[r2SCAN] MgNiAu2 in I-4m2: electronic density of states N(EF) with SO coupling = 0.36 per eV per atom
[r2SCAN] UPuFeRu in F-43m: magnitude of ms(U) with SOC = 0.95 Bohr magnetons, magnitude of ms(Pu) with SOC = 4.19 Bohr magnetons, magnitude of ms(Fe) with SOC = 2.79 Bohr magnetons, magnitude of ms(Ru) with SOC = 0.56 Bohr magnetons, total spin mag. moment incl. SO coupling = 2.52 μB per formula unit
[r2SCAN] Ba2Au3Al in Pmm2: N(EF) = 0.58 per eV per atom
[r2SCAN] CaMnNb2N4 in Cmcm: shortest Mn–N bond length = 1.90 angstrom, shortest Nb–N bond length = 2.01 angstrom, shortest Ca–N bond length = 2.36 angstrom
[r2SCAN] Ca3Pd2Ge7 in Cmmm: Pd-site Vzz = -3.54 ×10²¹ V/m², η of the EFG at Pd = 0.05, magnitude of CQ(Pd) = 56.5 MHz, frequency of the uppermost Pd NQR line = 17.0 MHz
[r2SCAN+rVV10] C10H8BiCl3N2 in P-1: shear modulus G = 8.5 GPa, Young's modulus = 22.2 GPa, Poisson's ratio (μ) = 0.31, mass density = 2.51 g/cc, bulk modulus of elasticity = 13.4 GPa, elastic anisotropy (universal index) = 18
[r2SCAN] TiFePtZn in F-43m: mean Bader charge on titanium atoms = 1.45 e, mean Bader charge on iron atoms = -0.02 e, mean Bader charge on platinum atoms = -1.63 e, mean Bader charge on zinc atoms = 0.20 e
[r2SCAN] Ba2GeSi2 in C2/m: 5d-projected local density of states at the Fermi level per eV per barium atom = 0.37, 4s-projected local density of states at the Fermi level per eV per germanium atom = 0.077, 4p-projected local density of states at the Fermi level per eV per germanium atom = 0.23, 3p-projected local density of states at the Fermi level per eV per silicon atom = 0.38
[r2SCAN] RbNaScF5 in C2/c: mean Bader charge on rubidium atoms = 0.92 e, mean Bader charge on sodium atoms = 0.91 e, mean Bader charge on scandium atoms = 2.25 e, mean Bader charge on fluorine atoms = -0.81 e
[r2SCAN+U] VPO4 in Pnma: mean Bader charge on vanadium atoms = 2.04 e, mean Bader charge on phosphorus atoms = 3.88 e, mean Bader charge on oxygen atoms = -1.48 e
[r2SCAN+rVV10] Re2O5(SO4)2 in Pba2: average volume per atom = 13.9 Å^3/atom [measured: volume 14.13 Å³/atom (153 K, diffraction)]
[r2SCAN] La2Zn3Ge4 in Cmce: average volume per atom = 20.4 Å^3/atom
[r2SCAN] Gd3ScO6 in Cmc21: elastic stiffness C44 = 49.0 GPa, elastic stiffness C55 = 54.2 GPa, elastic stiffness C66 = 39.6 GPa
[r2SCAN] MnNi3 in Pmmn: Re εr at 633 nm wavelength = -6.0, ε2 at 633 nm = 23
[r2SCAN] Mg4RhAg2 in R-3m: unscreened free-carrier plasma energy ħω_p = 5.62 eV, unscreened plasma energy (minimum over polarisation directions) = 4.95 eV, lowest bulk plasmon energy = 10.52 eV, plasmonic quality factor −ε1/ε2 at 633 nm = 0.69, solar absorptance of an opaque sample = 30 %, light transmittance τv of a 10 nm layer = 29 %
[r2SCAN] Ba2Ag4Ga3Al in P-4m2: interband contribution to ε2 at 3 eV = 5.2, interband contribution to ε2 at 5 eV = 5.2